Calculated properties

InPd₂Mg₃ in P4/mmm was studied in OFR2, where its cell volume per atom equals 17.5 A^3/atom. Within DFT (PBEsol), Zr2AuAg in Pmm2 (on the lattice of Zr2AuZn) is found to have an electronic DOS in a window of about ±0.2 eV centered on the Fermi energy of 1.031 states/eV per atom, a Fermi-surface average of v_F of 3.297 10⁵ m/s, an unscreened plasma energy averaged over polarisation directions of 4.818 eV and a mean ρ_0 × λ over crystal directions of 9.205 10⁻¹⁶ Ω m². GaCl2I in C2/m (at 1.5 GPa) was studied in DD-RSH-CAM, where its theoretical smallest valence-to-conduction band gap at the same k-point equals 5.528 eV. NiIr in Pmmn (at the lattice parameters of IrRh) was studied in HSE06 hybrid DFT, where its theoretical VBM–CBM gap equals 0.00 eV. Within PBEsol+D3, InGaP2 in Cmmm (at 6 GPa) is found to have a cell volume per atom of 22.1 A^3/atom. Within r2SCAN meta-GGA, Y₄SeS₃Cl₄ in Fmm2 (remark: doubtful: it includes the strain energy of another functional's geometry) is found to have an E_mix (ref. YSCl and YSeCl, both Pmmn) of 3.535 meV atom⁻¹. face-centered cubic Pd (uniaxial ε_[111] = +1.6%, ε_⊥ = 0) was studied in MACE-MPA-0 (machine-learned potential), where its energy relative to the unstrained structure equals 2.809 meV atom⁻¹ and its σ (uniaxial, tension positive) equals 3.535 GPa. BiSI in P3m1 was studied in HSE06+D3(BJ), where its cell volume per atom equals 30.8 A^3/atom. When BiSI (Pnma) is measured, the volume is 29.62 Å³/atom (diffraction). Mg3ZnO4 in Cmmm (+2% biaxial strain in the (001) plane) was studied in evGW@r2SCAN, where its theoretical smallest valence-to-conduction band gap at the same k-point equals 6.661 eV. Within DFT (PBEsol), Lu4Pd3PtBi4 in P-43m (remark: without LO-TO splitting) is found to have a maximum zone-center phonon frequency (no LO-TO splitting) of 152 cm-1. InAgIrMg in F-43m was studied in MACE-MPA-0 (machine-learned potential), where its Hill shear modulus equals 27.62 GPa, its E_VRH equals 76.93 GPa, its C11 equals 127.8 GPa, its C12 equals 115.6 GPa, its C44 equals 65.72 GPa and its ν_H equals 0.393. Zr2CuAs4 in P-4m2 (-1.5% biaxial strain in the (001) plane) was studied in DFT (PBEsol) (remark: without LO-TO splitting), where its maximum zone-center phonon frequency (no LO-TO splitting) equals 249 cm-1. Within HISS, IrAl5 in Pmmm (+1.6% biaxial strain in the (010) plane) is found to have a cell volume per atom of 15.2 A^3/atom. Within r2SCAN meta-GGA, Ga₂InAlS₄Se₂ in P1 (+2.4% axial strain in the [010] direction) is found to have a theoretical smallest valence-to-conduction band gap at the same k-point of 1.262 eV. Zr₄CN₃ in Cmmm was studied in DFT (PBEsol) (remark: without LO-TO splitting), where its maximum zone-center phonon frequency (no LO-TO splitting) equals 611 cm-1. Within r2SCAN+D3(BJ), PtHf₂S₆ in P-3m1 (-2% axial strain in the [11-20] direction) is found to have a theoretical VBM–CBM gap of 0.93 eV. Within r2SCAN+D3(BJ), PF₃ in Ama2 (at 1.5 GPa) is found to have a theoretical VBM–CBM gap of 6.11 eV. Within DFT (PBEsol), B2 GaRu in Pm-3m is found to have an electronic DOS in a window of about ±0.4 eV centered on the Fermi energy of 0.842 states/eV per atom, a Hill shear modulus of 103.1 GPa, an E_VRH of 268.6 GPa, a C11 of 328.7 GPa, a C12 of 176.2 GPa and a C44 of 126.2 GPa. LaMgNO in P4/mmm was studied in DFT-LDA, where its lowest zone-center optical phonon frequency (negative if imaginary) equals -245.1 cm-1. Within DFT (PBEsol), TaRhIr2 in P4/mmm is found to have a C13 of 241.9 GPa, a C33 of 534.0 GPa, a C44 of 254.8 GPa, a ν_H of 0.245, a longitudinal acoustic velocity (polycrystalline average) of 5.669 km/s and a polycrystalline transverse sound velocity of 3.295 km/s. CdSbP in C2 (+1.5% uniaxial strain along [100], other dimensions held) was studied in HSE06 hybrid DFT, where its lowest zone-center optical phonon frequency (negative if imaginary) equals 51.03 cm-1. Within DFT (PBEsol), AgBC₄PN₃ in R3m is found to have a mean electronic dielectric constant ε_∞ of 2.918, an orientationally averaged refractive index in the long-wavelength limit of 1.708 and a birefringence n_∥ − n_⊥ relative to the optic axis of 0.238. Within DFT (PBEsol), GeSiCSn in R3m is found to have a cell volume per atom of 18.4 A^3/atom. CdZnSn2O6 in R3 was studied in DFT (PBEsol), where its B_0 equals 148 GPa. SnSi₇ in P3m1 was studied in DFT (PBEsol), where its electronic DOS in a window of about ±0.2 eV centered on the Fermi energy equals 0.110 states/eV per atom. Within HSE06 hybrid DFT, Y3CoAl3Sn2 in P-62m is found to have a lowest zone-center optical phonon frequency (negative if imaginary) of 111.4 cm-1. Within HSE06 hybrid DFT, ZrVB4 in P6/mmm is found to have an electronic DOS in a window of about ±0.2 eV centered on the Fermi energy of 0.250 states/eV per atom. Pd₂SrBaAs₂ in P-3m1 was studied in r2SCAN meta-GGA, where its resistivity ρ at 300 K equals 35.5 uOhm cm. MnBa₂TeO₆ in Fm-3m ((001) biaxial strain, ε = +1.5%) was studied in MACE-MPA-0 (machine-learned potential) (remark: not the ground state; without LO-TO splitting), where its maximum zone-center phonon frequency (no LO-TO splitting) equals 656 cm-1. SnS in I4₁md was studied in DFT (PBEsol), where its lowest zone-center optical phonon frequency (negative if imaginary) equals -66.97 cm-1. Within revTPSS, Sc₂GeTe in R3m is found to have an electronic DOS in a window of about ±0.2 eV centered on the Fermi energy of 0.298 states/eV per atom, a Fermi-surface average of v_F of 4.080 10⁵ m/s and an E − E(P63/mmc) of 89.31 meV atom⁻¹. Within r2SCAN meta-GGA, TaTi3CN3 in P4mm is found to have an electronic DOS in a window of about ±0.2 eV centered on the Fermi energy of 0.391 states/eV per atom.